Computed values

According to MS1, monoclinic CmS2 (P21/m, No. 11) has a magnetic moment of 0.00 μB/atom.
At the r²SCAN level, Fe2CoPt3 (P2/m) shows a magnetic moment of 1.62 μB/atom.
According to PBEsol+SOC, tetragonal FeBr4 (I-42m, No. 121) has a magnetic moment of 0.80 μB/atom.
According to r²SCAN, cubic nickel trifluoride (Pm-3m, No. 221) (remark: doubtful) has a magnetic moment of 0.25 μB/atom.
According to DFT-LDA, cubic iron monoaluminide (Pm-3m, No. 221) (+4.5% shear, axes [001] and [110]) has a magnetic moment of 0.29 μB/atom.
According to BEEF-vdW, trigonal Fe5Pb (P-3m1, No. 164) has a magnetic moment of 2.04 μB/atom.
At the PBEsol+SOC level, cubic TbRu4Au (F-43m, No. 216) (at the lattice parameters of TbMn4Au) shows a magnetic moment of 0.89 μB/atom.
At the PBEsol+SOC level, tetragonal Rh2CoSb (I4/mmm, No. 139) shows a magnetic moment of 0.50 μB/atom. In experiments on Rh2CoSb (I4/mmm), the saturation moment per atom is 0.65 μB (tetragonal D0_22 Heusler, single crystal, 2 K, magnetometry).
According to GGA-PBEsol, tetragonal PuGa (I4/mmm, No. 139) (+2.25% [110] uniaxial strain, lateral dimensions fixed) has a magnetic moment of 2.71 μB/atom.
According to GGA-PBEsol, Heusler MnCo2Si (Fm-3m) (+1.6% biaxial strain in the (001) plane, other dimensions held) has a magnetic moment of 1.25 μB/atom. When unstrained MnCo2Si (Heusler L2_1, Fm-3m) is measured, the saturation moment per atom is 1.25 μB (low temperature magnetometry).
According to r²SCAN, tetragonal CaFeSb2 (P4/nmm, No. 129) (at p = 2 GPa) has a magnetic moment of 0.00 μB/atom.
According to r²SCAN, GdNiIn4Ge2 (R-3m) has a magnetic moment of 0.87 μB/atom.
According to OFR2, trigonal U2PN2 (P-3m1, No. 164) has a magnetic moment of 0.60 μB/atom.
According to v2-sregTM, WCo7 (Fm-3m) has a magnetic moment of 1.04 μB/atom.
According to HSE, HMnOI (Pmc21) (-3% biaxial strain in the (010) plane, other dimensions held) has a magnetic moment of 0.00 μB/atom.
At the DFT-LDA level, Mn4Se3S (P-43m) (on the lattice of Mg4Se3S) shows a magnetic moment of 2.45 μB/atom.
According to HLE17, NiWO4 (P2/c) (at 8 GPa) has a magnetic moment of 0.33 μB/atom.
According to r²SCAN, rhombohedral MgVO3 (R-3, No. 148) (AFM stacking of FM (10-10) layers) has a magnetic moment of 0.00 μB/atom.
At the OFR2 level, NpCo2Si2 (I4/mmm) (remark: not the ground state) shows a magnetic moment of 0.75 μB/atom.
At the TM level, tetragonal MgFe2B2 (I4/mmm, No. 139) (remark: not the ground state) shows a magnetic moment of 0.48 μB/atom.
At the LDA (VWN) level, tetragonal TiCoCu (I4mm, No. 107) (+2.4% isotropic strain within the (001) plane) shows a magnetic moment of 0.11 μB/atom.
According to HISS, Fe5Hg (Cmmm) has a magnetic moment of 2.66 μB/atom.
According to mBEEF, monoclinic CsVSe2 (C2/c, No. 15) (AFM stacking of FM (110) layers) has a magnetic moment of 0.00 μB/atom.
According to GGA-PBEsol, tetragonal CrPt3 (I4/mmm, No. 139) (AFM stacking of FM (110) layers) has a magnetic moment of 0.00 μB/atom. Measurements on CrPt3 (Pm-3m) find a net moment of 0.63 μB/atom (from the magnetisation, on an annealed alloy).
According to r²SCAN, tetragonal MnCoAl2 (P4/mmm, No. 123) has a magnetic moment of 0.89 μB/atom.
At the r2SCAN+SOC level, monoclinic ScVTa2O8 (P2, No. 3) (-3% isotropic strain within the (001) plane) shows a magnetic moment of 0.17 μB/atom.
According to LC-ωPBE, Ba3NiNb2O9 (P-3m1) (-2.25% uniaxial strain along [11-20]) has a magnetic moment of 0.13 μB/atom. Measurements on unstrained Ba3NiNb2O9 (P-3m1) find a saturation moment per atom of 0.1467 μB (polycrystal, in a saturating field, 1.4 K, high-field DC magnetization).
According to r2SCAN+rVV10, Ir2CoAl4 (P4/mmm) has a magnetic moment of 0.09 μB/atom.
At the r²SCAN level, tetragonal Fe2InO (I41/amd, No. 141) (remark: not the ground state) shows a magnetic moment of 0.00 μB/atom.
At the HSE level, tetragonal PrRhSi (P4/nmm, No. 129) (at the lattice parameters of PrCoSi) shows a magnetic moment of 0.75 μB/atom.
According to r2SCAN+rVV10, VInSbF6 (P3) (spins parallel) has a magnetic moment of 0.33 μB/atom.
At the rVV10 level, triclinic C12H16Cl2CuN4O8 (P-1, No. 2) shows a magnetic moment of 0.02 μB/atom.